Calculated properties

We ran B3LYP on AuSe (space group C2/m) (remark: it relaxed far from the starting structure) and found that its calculated smallest direct band-gap energy Eg,dir is 2.48 eV.

Experimentally, GaP (F-43m) has a refractive index of 3.45 (300 K). When gallium(III) phosphide (GaP) (using the r²SCAN-relaxed structure) is calculated with GGA-PBEsol (remark: on the structure from r²SCAN, of the electrons alone, at long wavelengths), the refractive index is 3.27 and the birefringence Δn is 0.000.

Experiment gives Ba(N3)2 (P21/m) a = 5.448, b = 4.399, c = 9.613 Å (single crystal, single-crystal X-ray diffraction, on the paper's own axes). When barium azide (Ba(N₃)₂) (space group P2₁/m) is calculated with HSE06+D3, the cell length a is 5.433 Å, the cell length b is 4.334 Å, the c-axis lattice parameter is 9.604 Å and the angle between the a and c axes is 99.31 degrees.

In experiments on LaPt2 (Fd-3m), the volume is 19.58 Å³/atom (diffraction). We ran LDA on C15 LaPt₂ and found that its volume is 19.0 Å3/atom.

As measured, BiOCl (P4/nmm) has a volume of 18.49 Å³/atom (293 K, diffraction). When tetragonal bismuthyl chloride is calculated with HSE06, the volume is 19.9 Å3/atom.

When Cr2GeC MAX phase (space group P63/mmc) is calculated with r²SCAN, the spin moment per Cr atom is 1.94 Bohr magnetons.

We ran GGA-PBEsol on cubic double perovskite Ba₂YbTaO₆ and found that its net magnetic moment μ is 0.10 μB per atom.

We ran PBE0 on niobium pentaiodide (NbI₅) (space group P1̄) (based on the r²SCAN-rVV10 crystal structure) and found that its calculated smallest direct band-gap energy Eg,dir is 2.06 eV.

As measured, MnGeO3 (Pbca) has an ordered moment of 4.37 μB (orthopyroxene (enstatite type), for Mn, 1.1 K, first Mn sublattice, neutron diffraction). When orthopyroxene-type manganese metagermanate is calculated with r2SCAN+U, the spin moment per Mn atom is 4.21 Bohr magnetons.

As measured, LuNiC2 (Amm2) has a = 3.45, b = 4.479, c = 5.986 Å (295 K, powder X-ray diffraction, on the paper's own axes). We ran r2SCANh on LuNiC₂ (space group Amm2) and found that its cell length a is 3.467 Å, its cell length b is 4.443 Å and its c-axis lattice parameter is 5.921 Å.

We ran r2SCAN-L on zinc monoarsenide (ZnAs) (space group Pbca) and found that its ΔHf is -0.17 eV/atom.

We ran SCAN on wolframite-type indium tantalate and found that its isotropic shear modulus is 75.6 GPa, its orientation-averaged Young's modulus is 199 GPa, its aggregate Poisson's ratio is 0.318, its single-crystal elastic constant C11 is 275 GPa, its single-crystal elastic constant C12 is 155 GPa and its single-crystal elastic constant C13 is 152 GPa.

When Sc2Al (space group P63/mmc) is calculated with GGA-PBE, the spin moment per Sc atom is 0.00 Bohr magnetons.

We ran vdW-DF2 on rock-salt strontium selenide and found that its single-crystal elastic constant C33 is 89.5 GPa, its single-crystal elastic constant C44 is 21.2 GPa and its single-crystal elastic constant C66 is 21.2 GPa.

Experimentally, SrC2 (I4/mmm) has a = 4.11, c = 6.68 Å (tetragonal). When tetragonal strontium dicarbide is calculated with revPBE, the cell length a is 4.178 Å and the c-axis lattice parameter is 6.851 Å.

In the lab, AgF (Fm-3m) shows a formation enthalpy of -48.5 kcal/mol (NaCl type, 298 K). When rock-salt AgF (space group Fm-3m) is calculated with GGA-PBEsol, the ΔHf is -0.84 eV/atom.

Experimentally, HgSe (F-43m) has a C44 of 22 GPa (at 300 K, by pulse-echo sound-velocity measurements). We ran GGA-PBEsol on zinc-blende HgSe (space group F-43m) and found that its single-crystal elastic constant C33 is 61.4 GPa, its single-crystal elastic constant C44 is 22.3 GPa and its single-crystal elastic constant C66 is 22.3 GPa.

When half-Heusler MnPtSn (space group F-43m) is calculated with HSE06, the ΔHf is -0.63 eV/atom.

When CoSe2 (Pa-3) is measured, the Debye temperature is 345 K (calorimetric, low-temperature specific heat). We ran optB86b-vdW on cubic cobalt diselenide (space group Pa3̄) and found that its longitudinal sound velocity is 5.16 km/s, its shear sound velocity is 3.11 km/s and its Debye temperature is 403 K.

Experimentally, SrF2 (Fm-3m) has a cohesive energy of 367.1 kcal/mol. When fluorite-type strontium fluoride (using the r²SCAN-relaxed structure) is calculated with RPA, the cohesive energy per atom is 5.19 eV/atom.

In the lab, CuFeS2 (I-42d) shows a = 5.25 Å (chalcopyrite, 298 K). We ran optB88-vdW on copper iron sulfide (CuFeS₂) (space group I4̄2d) and found that its cell length a is 5.267 Å and its c-axis lattice parameter is 10.357 Å.

When Ag2PdO2 (space group Immm) (on the r2SCAN structure) is calculated with QSGW, the calculated band gap is 1.64 eV.

Experiment gives PdSe (P42/mbc) a = 11.565, c = 6.998 Å (153 K, diffraction). We ran vdW-DF-cx on PdSe (space group P42/mbc) and found that its cell length a is 11.630 Å and its c-axis lattice parameter is 7.020 Å.

Measurements on HoFeO3 (Pnma) find a = 5.283, b = 5.591, c = 7.61 Å (orthorhombic GdFeO3-type perovskite, 300 K, Pbnm setting, powder XRD, on the paper's own axes). When orthorhombic holmium orthoferrite is calculated with B3LYP, the cell length a is 5.618 Å, the cell length b is 7.671 Å and the c-axis lattice parameter is 5.296 Å.